Calculated properties

formula; symmetry; system; theory; remark; result; experiment
Cs2AuBr; Fm-3m; -; PBEsol; -; "lowest optical phonon at the zone centre (negative if imaginary) 46.60 cm⁻¹; mean electronic relative permittivity 4.060; long-wavelength refractive index (mean over directions) 2.015; birefringence (extraordinary less ordinary index) 0.000"; -
Zn2Sn2Se3Te; Cm; -; HSE06; doubtful: it relaxed to a cell whose proportions differ from the given one's by over 8%; volume 30.3 Å³ per atom; -
ordered P2Se0.25S0.75; Cm, #8; -; r2SCAN+D3(BJ); -; formation energy -0.08 eV per atom; -
WMo2S2Se4; Cm, #8; ε_[010] = +2.4%, uniaxial; HSE06+D3(BJ); -; computed band gap 1.33 eV; -
Co2Pt2IrAl; P4mm, #99; -; LDA+SOC; -; computed band gap 0.00 eV; -
ordered MgSe0.4Te0.6; R3m, #160; -; HSE06; -; computed band gap 2.63 eV; -
CaO2; C2/c, #15; -3% isotropic strain within the (001) plane; PBEsol; -; computed smallest direct gap 2.945 eV; -
Pb2AlNbO6; Fm-3m, #225; -; MACE-MPA-0 (machine-learned potential); -; "Poisson's ratio (Hill average) 0.293; longitudinal speed of sound in a polycrystal 5.611 km/s; transverse speed of sound in a polycrystal 3.034 km/s; elastic Debye temperature 433.6 K"; -
vacancy-ordered double perovskite Cs2ZrBr6; Fm-3m, #225; -; LDA; -; computed smallest direct gap 2.752 eV; Cs2ZrBr6 (Fm-3m): optical gap = 3.76 eV (nanostructure, UV-visible absorption onset)
ordered GaSb0.2As0.8; I-4, #82; -; MACE-MPA-0 (machine-learned potential); without LO-TO splitting; highest zone-center phonon frequency 242 cm⁻¹; -
BeZnSe2; R-3m; -; HSE06; -; formation energy -0.42 eV per atom; -
Ag2Ga2STe3; C2, #5; pressure: 4.5 GPa; HSE06; -; lowest optical phonon at the zone centre (negative if imaginary) 25.63 cm⁻¹; -
Ba2SrMgS4; P2/m; -; evGW@r2SCAN; -; computed smallest direct gap 3.931 eV; -
InGaSeTe; P3m1, #156; -1% isotropic strain within the (0001) plane; r2SCAN+D3(BJ); -; lowest optical phonon at the zone centre (negative if imaginary) 16.02 cm⁻¹; -
FeS; P4/nmm, #129; -; LDA; -; volume 15.1 Å³ per atom; volume = 16.98 Å³/atom (diffraction)
Sc2InN; P63/mmc, #194; -; LDA; -; computed band gap 0.00 eV; -
Mg2NiCu3; R-3m, #166; -; r²SCAN; -; resistivity times mean free path, ρλ (along c) 14.07 10⁻¹⁶ Ω m²; -
Y3NiAl5; P-62m, #189; -; SevenNet-0 (machine-learned potential); -; bulk modulus 77 GPa; -
CsNa2Bi; Pmmn, #59; -; LDA; -; volume 37.2 Å³ per atom; -
TiAuAl; Cmcm, #63; -; r²SCAN; -; "lattice constant a 4.420 Å; lattice constant b 7.652 Å; lattice constant c 5.753 Å; density 9.279 g/cm³; mean distance to the nearest neighbour 2.660 Å; mean distance from Ti to its 14 nearest neighbours 2.921 Å"; -
Ca2Au2PSb; P3m1, #156; -; SevenNet-l3i5 (machine-learned potential); -; bulk modulus 52 GPa; -
Cs2Rb2BeP2; R-3m; -; HSE06; -; formation energy -0.39 eV per atom; -
Cu2SiS3; Imm2, #44; -; PBEsol; -; formation energy -0.49 eV per atom; -
ScSnSbTe4; R3m, #160; ε_[0001] = +1%, uniaxial; HSEsol; -; computed band gap 0.65 eV; -
CdGeSe2; P4/mmm, #123; -; HSE06; -; "elastic constant C33 144.2 GPa; elastic constant C44 27.77 GPa; Poisson's ratio (Hill average) 0.264; longitudinal speed of sound in a polycrystal 4.284 km/s; transverse speed of sound in a polycrystal 2.425 km/s; elastic Debye temperature 284.2 K"; -
AgIn3As2Se2; P-4m2, #115; -; HSE06; -; formation energy -0.45 eV per atom; -
VWAgPt; Pmmm, #47; -; PET-OMat-S (machine-learned potential); -; "shear modulus (Hill average) 76.21 GPa; Young's modulus (Hill average) 203.9 GPa; Poisson's ratio (Hill average) 0.338; longitudinal speed of sound in a polycrystal 4.628 km/s; transverse speed of sound in a polycrystal 2.291 km/s; elastic Debye temperature 307.9 K"; -
ordered ReS1.25Se0.75; P3m1, #156; keeping the W4S5Se3 lattice; r2SCAN+D3(BJ); doubtful: the cell isn't fully relaxed; "density of states within about 0.4 eV of the Fermi level 0.680 states/eV per atom; spin polarisation near the Fermi level 40.06 %; largest spin moment on one atom 0.648 μB"; -
BiInS3; P21/m, #11; -; PBEsol; -; elastic Debye temperature 186.2 K; -
corundum-type In2S3; -; -2% isotropic strain within the (11-20) plane; HSE06; without LO-TO splitting; highest zone-center phonon frequency 357 cm⁻¹; unstrained In2S3 (tetragonal defect spinel, I41/amd): highest zone-centre phonon = 367 cm⁻¹ (Raman scattering)
NbOsBi; F-43m, #216; keeping the NbOsSb lattice; HSE06; -; lowest optical phonon at the zone centre (negative if imaginary) 183.7 cm⁻¹; -
Nb2Mo3; Fmmm; -; LDA; -; density of states within about 0.4 eV of the Fermi level 0.567 states/eV per atom; -